Li2AgGe (R-3m): calculated and measured properties

Lattice constant c. Calculations give 43.09 Å with PBE. Experiment gives 42.71 Å (150 K, diffraction).

Volume. Calculations give 14.83 Å³/atom with PET-OMAD-S (machine-learned potential), 15.2 Å³/atom with r2SCAN, 15 Å³/atom with r2SCAN+rVV10, 15.57 Å³/atom with SevenNet-l3i5 (machine-learned potential) and 15.61 Å³/atom with PBE. Measurements give 15.20 Å³/atom (150 K, diffraction).

Lattice constant a. Calculations give 4.48 Å with PBE. Experiment gives 4.442 Å (150 K, diffraction).